DFT results

orthorhombic BaF2 (Pnma); r²SCAN (remark: without LO-TO splitting); top optical phonon: 337 cm⁻¹ [expt.: BaF2 (fluorite, Fm-3m): highest zone-centre phonon = 240.9 cm⁻¹ (single crystal, 300 K, Raman spectroscopy)]